Crystal	Symmetry	Case	Functional	Result	experimental value
KYPuCl6	P-31c	-	r2SCAN+rVV10	magnetic moment 0.67 Bohr magnetons per atom	-
NaTlCdF$_6$	P4$_2$nm	-	r²SCAN	E$_f$ -2.39 eV atom⁻¹	-
Ca$_2$GaIrO$_6$	P2$_1$/c	-	HSE	computed smallest valence-to-conduction band separation at the same k-point 1.48 eV	-
RbMnSb	P4/nmm	-	r2SCAN+rVV10	m$_e$* 1.00 mₑ	-
ScMn3P2	C2/m	-	r²SCAN	mean atomic volume 13.7 Å3/atom	-
KMnIn$_2$Cl$_5$	Cmc2$_1$	-	r2SCAN+U+rVV10	magnetic moment 0.00 Bohr magnetons per atom	-
C$_{10}$H$_6$N$_2$S$_3$	P2$_1$	-	r2SCAN+rVV10	mean atomic volume 11.8 Å3/atom	volume = 12.43 Å³/atom (293 K, diffraction)
Bi2InS4	Pbam	-	r²SCAN	R(450 nm) 43 %; R(550 nm) 36 %; R(633 nm) 28 %; R(650 nm) 27 %	-
Ti$_3$TaMo	C2/m	-	r²SCAN	Bader volume averaged over Ti sites 13.5 Å^3; Bader volume averaged over Ta sites 21.6 Å^3; Bader volume averaged over Mo sites 22.3 Å^3	-
Hf$_2$MoNi	Fm-3m	-	r²SCAN	wavelength of the reflectance dip 400 nm; reflectance at the dip 42 %	-
KAgFeCl5	C2/c	-	r2SCAN+U+rVV10	main component V$_{zz}$ of the EFG tensor at K 1.28 ×10²¹ V/m²; quadrupole asymmetry parameter for potassium 0.99; K quadrupolar coupling constant C$_Q$ (absolute value) 1.87 MHz; position of the highest-frequency peak in the potassium NQR spectrum 1.08 MHz; main component V$_{zz}$ of the EFG tensor at Ag -14.5 ×10²¹ V/m²; quadrupole asymmetry parameter for silver 0.03	-
TlMnRuO$_6$	P312	-	r²SCAN	main component V$_{zz}$ of the EFG tensor at Tl -4.39 ×10²¹ V/m²; quadrupole asymmetry parameter for thallium 0.36; main component V$_{zz}$ of the EFG tensor at Mn 0.89 ×10²¹ V/m²; quadrupole asymmetry parameter for manganese 0.12; Mn quadrupolar coupling constant C$_Q$ (absolute value) 7.12 MHz; position of the highest-frequency peak in the manganese NQR spectrum 2.13 MHz	-
LaNiIrSnP	P4/nmm	Ir-193 Moessbauer spectrometry	r²SCAN	isomer shift (IS) at the Ir site relative to Ir metal -0.80 mm/s	-
ZrNiIr$_2$	P4/mmm	-	r²SCAN	mean atomic volume 14.7 Å3/atom	-
C8H10CdK2N2	C2/c	-	r2SCAN+rVV10	average Bader charge of K 0.85 e; average Bader charge of Cd 0.99 e; average Bader charge of C -0.42 e; average Bader charge of N -1.17 e; average Bader charge of H 0.30 e	-
Tl$_3$O(OH)	C2/m	-	r2SCAN+rVV10	E$_f$ -0.72 eV atom⁻¹	-
Cr$_2$AsN	Pmmn	-	r²SCAN	main component V$_{zz}$ of the EFG tensor at Cr -1.76 ×10²¹ V/m²; quadrupole asymmetry parameter for chromium 0.96; Cr quadrupolar coupling constant C$_Q$ (absolute value) 6.39 MHz; position of the highest-frequency peak in the chromium NQR spectrum 3.66 MHz; main component V$_{zz}$ of the EFG tensor at As -4.10 ×10²¹ V/m²; quadrupole asymmetry parameter for arsenic 0.53	-
Sc5CoAu4	P4/mmm	-	r2SCAN with spin–orbit coupling	Co orbital moment for magnetization along the c axis 0.048 μB; Co orbital moment for magnetization along the a axis 0.056 μB	-
Zr4Os2N	Fd-3m	-	r²SCAN	ε$_1$ at 633 nm 4.0; imaginary part of the dielectric function at 633 nm 26	-
gamma-Li$_2$BeSiO$_4$	-	-	r²SCAN	computed smallest valence-to-conduction band separation at the same k-point 6.58 eV	-
SrInP	P4/nmm	-	r2SCAN+rVV10	compression modulus 41 GPa	-
Ba$_6$Mn$_5$O$_{15}$	R32	-	r2SCAN+U shifted to the HSE06 gap	photon energy at which the direct absorption coefficient reaches 1 μm⁻¹ 3.14 eV; computed absorption onset relative to the band gap 0.37 eV; photon energy at which the direct absorption coefficient reaches 10 μm⁻¹ 3.96 eV; direct optical absorption coefficient α at λ = 589 nm 0.00 per μm; maximum theoretical PV efficiency for a 0.5-micrometer-thick absorber (direct absorption only) 2.7 %	-
LaYO2I2	P4mm	-	r2SCAN shifted to the HSE06 gap with spin–orbit coupling	zero-frequency electronic refractive index 2.10; optical dielectric constant 4.41; index of refraction n for 589 nm light 2.16; Δn (long-wavelength limit) 0.096; Δn at 589 nm 0.107; Abbe no. 27	-
Cu$_3$TiO$_4$	P2/m	-	r2SCAN+U	Bader volume averaged over Cu sites 13.0 Å^3; Bader volume averaged over Ti sites 6.8 Å^3; Bader volume averaged over O sites 11.5 Å^3	-